Calculated properties

Q: What does r2SCAN meta-GGA give for Cd4SSe3 in P3m1, trigonal?
A: The lowest optical phonon at the zone centre (negative if imaginary) is 28.34 cm⁻¹, the mean lattice thermal conductivity at 300 K is 7.010 W/(m K), the lattice thermal conductivity across the c axis at 300 K is 7.176 W/(m K), the lattice thermal conductivity along the c axis at 300 K is 6.676 W/(m K) and the mean lattice thermal conductivity at 300 K with a single isotope of each element is 7.211 W/(m K).

Q: What does r2SCAN meta-GGA give for intermetallic VAu4 in I4/mmm, tetragonal?
A: The volume is 16.6 Å³ per atom.

Q: What does DFT-LDA give for NbWCr2 in Fm-3m (on the lattice of VWCr2)?
A: The lowest optical phonon at the zone centre (negative if imaginary) is 241.7 cm⁻¹.

Task: estimate the DFT (PBEsol) result for the scandium indium sulfide ScInS2 in R-3m, rhombohedral.
Answer: elastic constant C33 111.0 GPa, elastic constant C44 28.60 GPa, Poisson's ratio (Hill average) 0.257, longitudinal speed of sound in a polycrystal 4.736 km/s, transverse speed of sound in a polycrystal 2.707 km/s and elastic Debye temperature 321.5 K

Q: What does Stillinger-Weber (force field) give for the cadmium mercury zinc selenide Cd2HgZn3Se6 in P3m1, trigonal?
A: The elastic constant C44 is 21.61 GPa, the Poisson's ratio (Hill average) is 0.302, the longitudinal speed of sound in a polycrystal is 3.992 km/s, the transverse speed of sound in a polycrystal is 2.125 km/s and the elastic Debye temperature is 241.3 K.

Task: estimate the r2SCAN meta-GGA result for intermetallic Pt2NiIn in P4/mmm, tetragonal.
Answer: lowest optical phonon at the zone centre (negative if imaginary) 94.10 cm⁻¹

Q: What does r2SCAN meta-GGA give for Hf2GeN4 in I-42d, tetragonal (under uniaxial strain of -2.4% in the [001] direction)?
A: The lowest optical phonon at the zone centre (negative if imaginary) is 82.56 cm⁻¹, the mean electronic relative permittivity is 6.933, the long-wavelength refractive index (mean over directions) is 2.633 and the birefringence (extraordinary less ordinary index) is 0.075.

Q: What does r2SCAN+SOC give for LaGa2Al4 in Cmmm?
A: The volume is 19.2 Å³ per atom.

Q: What does r2SCAN meta-GGA give for the rhodium copper telluride RhCuTe4 in P2/m, monoclinic (under an applied pressure of 4 GPa)?
A: The volume is 23.5 Å³ per atom.

Q: What does r2SCAN meta-GGA give for the cesium barium hydride Cs2BaH4 in I4/mmm, tetragonal?
A: The mean electron mass is 0.75 electron masses.

Task: estimate the PET-OMAD-S+D3(BJ) (machine-learned potential) result for the gallium aluminum nitride GaAl3N4 in P-43m, cubic (+0.75% isotropic strain within the (111) plane).
Answer: volume 10.6 Å³ per atom

Q: What does SevenNet-l3i5 (machine-learned potential) give for Cu2ZnSiS2Se2 in Fmm2 (at 2 GPa) (remark: without LO-TO splitting)?
A: The top optical phonon is 450 cm⁻¹.

Q: What does DFT-LDA give for Ba2SH2 in P-3m1?
A: The theoretical smallest direct gap is 2.049 eV.

Task: estimate the PBEsol+SOC result for the gallium aluminum phosphide GaAl2P3 in I-4m2, tetragonal.
Answer: theoretical smallest direct gap 1.718 eV

Q: What does r2SCAN+D3(BJ)-ATM give for NaAlPo2 in I4/mcm, tetragonal (remark: doubtful)?
A: The static permittivity is 17.0.

Task: estimate the HSE06 hybrid DFT result for Ti2RuSi2 in Immm (-0.8% biaxial strain in the (001) plane) (remark: without LO-TO splitting).
Answer: top optical phonon 539 cm⁻¹

Task: estimate the PET-MAD-S 1.6 (machine-learned potential) result for InAl4P3As2 in I-4m2, tetragonal.
Answer: lowest optical phonon at the zone centre (negative if imaginary) 59.78 cm⁻¹

Q: What does PBEsol+U give for the strontium lanthanum platinum germanide SrLaPt2Ge6 in Amm2, orthorhombic?
A: The theoretical band gap is 0.00 eV.

Task: estimate the PET-OMat-S (machine-learned potential) result for intermetallic MgPtIn in F-43m, cubic.
Answer: longitudinal speed of sound in a polycrystal 3.468 km/s, transverse speed of sound in a polycrystal 1.393 km/s and elastic Debye temperature 168.4 K

Task: estimate the TASK result for Mg4Zn2S4TeSe in Cm, monoclinic ([001], [010] shear strain component = +1.5%).
Answer: theoretical smallest direct gap 4.523 eV

Q: What does r2SCAN+rVV10 give for the tantalum zinc silicide TaZnSi2 in P4/mmm, tetragonal?
A: The volume is 14.5 Å³ per atom.

Q: What does DFT (PBEsol) give for the tantalum titanium nitride TaTiN2 in Pmma, orthorhombic?
A: The bulk modulus is 311 GPa.

Q: What does HSE06 hybrid DFT give for intermetallic BaZn in Cmcm, orthorhombic?
A: The theoretical band gap is 0.00 eV.

Q: What does DFT (PBEsol) give for the cesium potassium sodium antimonide CsKNaSb in P-3m1, trigonal (-4.5% [11-20] uniaxial strain, lateral dimensions fixed)?
A: The energy relative to the unstrained cell is 7.982 meV/atom and the uniaxial stress, positive in tension is -1.487 GPa.

Q: What does HSE12 give for the lutetium aluminum tantalum oxide LuAlTa2O8 in Imm2, orthorhombic (in the ScAlTa2O8 lattice)?
A: The theoretical band gap is 4.96 eV.

Task: estimate the PBEsol+DMFT result for HfMoSe2Te2 in P-3m1, trigonal.
Answer: largest lasting moment of a d shell in the paramagnet 0.197 μB, largest instantaneous moment of a d shell 1.874 μB and mass enhancement of the quasiparticles 1.123

Task: estimate the HSE06 hybrid DFT result for intermetallic TiCuIn in P63/mmc, hexagonal.
Answer: lowest optical phonon at the zone centre (negative if imaginary) 73.97 cm⁻¹

Task: estimate the r2SCAN meta-GGA result for K2SrTa2O7 in I4/mmm (at 3 GPa).
Answer: lattice constant a 3.956 Å, lattice constant c 21.46 Å, density 6.326 g/cm³, mean distance to the nearest neighbour 2.120 Å, shortest distance from K to its first shell of neighbours 2.631 Å and longest distance from K to its first shell of neighbours 3.000 Å
Measurements on K2SrTa2O7 (I4/mmm) at ambient pressure find a = 3.986, c = 21.785 Å (diffraction).

Task: estimate the SOGGA result for Ag4Ni in C2/m.
Answer: density of states within about 0.4 eV of the Fermi level 0.616 states/eV per atom

Q: What does r2SCAN meta-GGA give for KLi2SbSe3S in Cm, monoclinic?
A: The density is 3.452 g/cm³, the mean distance to the nearest neighbour is 2.554 Å, the lattice constant a is 8.781 Å, the lattice constant b is 9.898 Å, the lattice constant c is 6.530 Å and the β of the conventional cell is 131.2 °.

Q: What does DFT-LDA give for the vanadium platinum telluride VPtTe4 in P-3m1, trigonal?
A: The volume is 24.0 Å³ per atom.

Task: estimate the HSE12s result for the zirconium titanium selenide ZrTi2Se6 in P-3m1, trigonal (under uniaxial strain of -1.2% in the [1-100] direction) (remark: doubtful).
Answer: theoretical smallest direct gap 0.742 eV